Computed values

At the GLLB-SC level, Na₂TaBiO₆ in R3 (under 2 GPa) shows a calculated smallest direct gap of 3.461 eV.

At the HSE level, Pt₂Al₃ in I4/mmm (remark: without LO-TO splitting) shows a top zone-centre optical mode of 425 1/cm.

At the r²SCAN level, LiIrSe₂ in R3̄m (+1.5% (112̄0) biaxial strain) shows an E(ε) − E(0) of 2.993 meV/atom and a mean biaxial stress (tension positive) of 1.683 GPa.

At the LDA level, ordered Zn₀.₅Cd₀.₅AlI₄ in P1 shows an electron band mass of 0.49 m0.

At the PBEsol+SOC level, In₂MnZnF₆ in Fm3̄m (remark: doubtful) shows an electron band mass of 0.44 m0.

At the GGA-PBEsol level, BeZn2S3 in Imm2 shows a harmonic mean of the directional hole effective masses of 0.454 m0, a shear modulus (VRH average) of 42.45 GPa, a Young's modulus (Voigt–Reuss–Hill average) of 109.2 GPa, a polycrystalline Poisson's ratio ν (Hill average) of 0.286 and a longitudinal sound speed in the polycrystalline material of 6.131 km s⁻¹.

According to optB86b-vdW, Cu2GeTe3 in Imm2 (-1.5% uniaxial strain along [001]) has a calculated electronic band gap of 0.0 eV.

According to HISS, ordered ZrAl₀.₅In₀.₅ in I4/mmm (cell parameters taken from Zr₂ZnIn) has a calculated electronic band gap of 0.0 eV.

According to HSE, fluorite-type lutetium dihydride has a volume of 11 A^3/atom. In the lab, it shows a volume of 10.62 Å³/atom (diffraction).

At the optB86b-vdW level, ordered Cd₀.₂₅Zn₀.₇₅Se₀.₇₅Te₀.₂₅ in Cm (remark: doubtful: the gap is so narrow that the bands may be inverted) shows a harmonic mean of the directional hole effective masses of 0.165 m0.

At the MACE-MPA-0 (machine-learned potential) level, YPdZnGe₂ in I4̄m2 shows an incompressibility of 97 GPa.

At the HSE level, Ta₃W₂N₅ in P6̄m2 (remark: doubtful: it includes the strain energy of another functional's geometry) shows a heat of formation of -0.8 eV/atom.

According to GGA-PBEsol, In₄SnSb in P4/mmm (remark: without LO-TO splitting) has a top zone-centre optical mode of 98 1/cm.

At the HSE level, CdAl₂ in Fm3̄m shows a volume of 21 A^3/atom.

At the r²SCAN level, Zr₆WPt in I4/mmm shows a mass per unit volume of 9.269 g/cm3, a mean distance to the closest neighbouring atom of 2.928 angstrom, an a of 4.712 angstrom, a c of 14.95 angstrom and a mean radius of the first coordination shell around the zirconium site of 3.140 angstrom.

According to vdW-DF2, BaCuSb in P6̄m2 has a wavenumber of the lowest-lying optical phonon at the Brillouin zone centre (negative if imaginary) of 71.18 1/cm.

At the PET-OMat-S+D3(BJ) (machine-learned potential) level, BeCu₂Br₂Cl₂ in Fmm2 shows a shear modulus (VRH average) of 12.49 GPa, a Young's modulus (Voigt–Reuss–Hill average) of 33.39 GPa, a highest zone-center phonon frequency of the computed cell of 544.8 1/cm, a formation energy referenced to the I4̄2m phases of BeCu₂Cl₄ and BeCu₂Br₄ of 1.118 meV/atom, a polycrystalline Poisson's ratio ν (Hill average) of 0.337 and a longitudinal sound speed in the polycrystalline material of 3.502 km s⁻¹.

At the MS1 level, ordered Mg₀.₇₅Zn₀.₂₅Te in P4̄3m (+3% (111) biaxial strain) shows an E(ε) − E(0) of 12.61 meV/atom and a mean biaxial stress (tension positive) of 2.013 GPa.

At the r²SCAN level, PtRh in P6̄m2 shows a resistivity ρ at 300 K of 20 uOhm cm.

According to r²SCAN, Ca₃In₂Al in Cmmm has a mass per unit volume of 3.804 g/cm3, a mean distance to the closest neighbouring atom of 3.269 angstrom, an a of 5.365 angstrom, a lattice parameter b of 16.11 angstrom, a c of 3.807 angstrom and a mean Al-site bond distance (CN = 14) of 3.496 angstrom.

At the LDA level, R-phase bismuth ferrite (+2% (101̄0) biaxial strain) shows a magnetic moment per atom of 0.0 Bohr magnetons per atom. As measured, BiFeO3 (perovskite) has a saturation moment per atom of 0.01 μB (in a saturating field, 5 K, weak ferromagnetism of canted antiferromagnet, epitaxial film, SQUID magnetometry).

At the HSE level, SrCd₅Se₆ in C2/m shows a calculated electronic band gap of 1.3 eV.

According to SCAN, GaPbIO₆ in P312 (+1% (0001) biaxial strain, out-of-plane dimension fixed) has an E(ε) − E(0) of 2.456 meV/atom and a mean biaxial stress (tension positive) of 3.411 GPa.

At the PBEsol+DMFT level, AgTaNbMo₃ in Cmm2 shows a maximum PM-phase persistent d-shell moment of 0.161 μB, a max. d-shell μ_inst of 1.793 μB and a m*/m_band of 1.105.